Task: estimate the HSE06 hybrid DFT result for Cs4Li3AgTi2Te8 (C2) (ε_biax = +2% in the (001) plane).
Answer: calculated band gap 2.1 eV

Task: estimate the HISS result for NiNb2S4Se2 (C2/m) (+2.4% shear deformation between [001] and [010]).
Answer: near-Fermi-level density of states (DOS, window half-width ≈ 0.2 eV) 0.111 states/eV per atom

Task: estimate the DFT (PBEsol) result for Sr2CoSbO6 (I4/m) (on the lattice of Sr2CoBiO6).
Answer: average nearest-neighbor distance 2.124 Å and average Sb-site bond length (6 nearest neighbors) 2.008 Å

Q: What does HSE06+D3 give for Xe (P6_3/mmc) (under an applied pressure of 6 GPa)?
A: The change in cell volume is -45.23 %.

Task: estimate the DFT (PBEsol) result for SrHfGe2O6 (F-43m) (remark: without LO-TO splitting).
Answer: highest-frequency Γ mode without LO–TO splitting 862 1/cm

Q: What does WC give for CsKNa2Zn4P4 (I4mm) (remark: doubtful: it includes the strain energy of another functional's geometry)?
A: The formation energy is -0.4 eV atom⁻¹.

Q: What does r2SCAN meta-GGA give for Ta3Nb2Rh (P4/mmm) (+1.5% biaxial strain in the (001) plane)?
A: The a is 3.316 Å, the length of lattice vector c is 9.569 Å, the density ρ is 13.12 g cm⁻³, the average nearest-neighbor distance is 2.828 Å, the minimum first-shell distance around Nb is 2.844 Å and the first-shell Nb bond distance (max.) is 3.316 Å.

Q: What does DFT (PBEsol) give for C3H9Br2IS (C2/c) (under an applied pressure of 4 GPa) (remark: without LO-TO splitting)?
A: The highest-frequency Γ mode without LO–TO splitting is 3123 1/cm.

Task: estimate the DFT (PBEsol) result for VCd3 (Pm-3m) (-1% uniaxial strain along [110]) (remark: not the ground state; doubtful: the cells may be in different spin or electronic states, so their differences needn't come from the stated change).
Answer: net magnetic moment μ 0.0 μB per atom

Task: estimate the MACE-MPA-0 (machine-learned potential) result for Sc2FeIr2CoAl2 (P-4m2).
Answer: c44 93.76 GPa, Poisson's ratio (Hill) 0.274, isotropic aggregate VP 5.423 km s⁻¹, polycrystalline transverse sound velocity 3.024 km s⁻¹ and elastic Debye temperature θD 410.4 K

Task: estimate the PET-OMat-S (machine-learned potential) result for the Ag-Fe-Ir compound AgFeIr2 (Fm-3m).
Answer: lowest zone-centre optic mode frequency (negative when imaginary) 116.2 1/cm

Task: estimate the BLYP result for the La-Au-Cu compound LaAuCu2 (Amm2).
Answer: calculated band gap 0.0 eV

Q: What does r2SCAN meta-GGA give for the Ta-V-Ir compound TaVIr10 (Imm2)?
A: The a is 8.267 Å, the unit-cell parameter b is 8.763 Å, the length of lattice vector c is 4.776 Å, the density ρ is 20.68 g cm⁻³, the average nearest-neighbor distance is 2.681 Å and the minimum first-shell distance around Ta is 2.736 Å.

Task: estimate the optPBE-vdW result for the Fe-Ag-Ga compound Fe2AgGa3 (P4/mmm).
Answer: mean atomic volume 14 Å3/atom

Task: estimate the DFT (PBEsol) result for ScAuSn (P-62m).
Answer: calculated band gap 0.0 eV

Task: estimate the GW (G0W0 from r2SCAN) result for Pb3Y2MoO9 (lead yttrium molybdenum oxide) (P-3m1).
Answer: calculated Eg (direct) 3.077 eV

Q: What does HSE06 hybrid DFT give for YLuTa2N4O2 (Fmm2) (same cell size and shape as LaLuTa2N4O2)?
A: The calculated band gap is 2.0 eV.

Q: What does revTPSS give for Zr2Ti2CN3 (R3m) (-1.2% [0001] uniaxial strain)?
A: The near-Fermi-level density of states (DOS, window half-width ≈ 0.2 eV) is 0.348 states/eV per atom.

Q: What does MACE-MPA-0 (machine-learned potential) give for Na3Mn2BiO6 (sodium manganese bismuth oxide) (C2) (ε_biax = +2.25% in the (001) plane)?
A: The strain energy per atom is 9.051 meV/atom and the avg. in-plane stress (+ = tension) is 4.772 GPa.

Q: What does SCAN+rVV10 give for ZrTa2SnSe8 (zirconium tantalum tin selenide) (P2/m) (uniaxial ε_[010] = +2%, ε⊥ = 0) (remark: doubtful: the cells may differ in a second way, such as a distortion that only some of them made, so their differences needn't come from the stated change)?
A: The strain energy per atom is 1.110 meV/atom and the uniaxial normal stress (compression negative) is 1.171 GPa.

Experiment gives S (Fddd) a refractive index of 2.038 (native sulphur).
Task: estimate the evGW@r2SCAN result for rhombohedral S.
Answer: photon energy at which the absorption coefficient reaches 10 μm⁻¹ 5.467 eV, reflectance R at λ = 589 nm 14.18 %, 589 nm refractive index 2.208, optical constant k at λ = 589 nm 0.000, 193 nm refractive index 2.885 and optical constant k at λ = 193 nm 1.320

Task: estimate the r2SCAN meta-GGA result for the Ta-Rh-Fe compound Ta4RhFe3 (P4/mmm).
Answer: mean atomic volume 15 Å3/atom

Q: What does r2SCAN meta-GGA give for Zr3HfO8 (zirconium hafnium oxide) (Pmm2) (+3% shear deformation between [100] and [010])?
A: The strain energy per atom is 5.584 meV/atom and the shearing stress is 5.309 GPa.

Task: estimate the DFT (PBEsol) result for USi3 (uranium silicide) (Pm-3m) (ε_biax = +1.5% in the (001) plane).
Answer: near-Fermi-level density of states (DOS, window half-width ≈ 0.2 eV) 0.799 states/eV per atom, average Fermi velocity 4.213 10⁵ m/s, strain energy per atom 6.312 meV/atom and avg. in-plane stress (+ = tension) 4.120 GPa

As measured, Lu2V2O7 (Fd-3m) has a net moment of 0.176 μB/atom (at 5 K, by magnetisation measurements, on a polycrystal).
Q: What does LAK give for pyrochlore Lu2V2O7 (Fd-3m)?
A: The net magnetic moment μ is 0.2 μB per atom.

Q: What does rev-vdW-DF2 give for MnPdPtO6 (manganese palladium platinum oxide) (P-31m) (remark: not the ground state)?
A: The formation energy is -0.9 eV atom⁻¹.

Task: estimate the MACE-MPA-0 (machine-learned potential) result for B2PAs (R3m) (+2.4% biaxial strain in the (10-10) plane).
Answer: mean atomic volume 13 Å3/atom

Q: What does MACE-MPA-0 (machine-learned potential) give for Zr2WRu3Si3 (zirconium tungsten ruthenium silicide) (Amm2)?
A: The formation energy is -0.7 eV atom⁻¹.

Q: What does r2SCAN meta-GGA give for the Ni-Ga compound Ni5Ga3 (Cmmm)?
A: The near-Fermi-level density of states (DOS, window half-width ≈ 0.2 eV) is 0.473 states/eV per atom.

Q: What does r2SCAN meta-GGA give for AgBiS (P1) (at 4 GPa)?
A: The mean atomic volume is 24 Å3/atom.

Q: What does r2SCAN meta-GGA give for Co3Zn (Imm2) (on the lattice of Rh3Zn)?
A: The net magnetic moment μ is 1.4 μB per atom.

Task: estimate the PET-MAD-S 1.6 (machine-learned potential) result for K2NaLaF6 (I4/m).
Answer: mean atomic volume 18 Å3/atom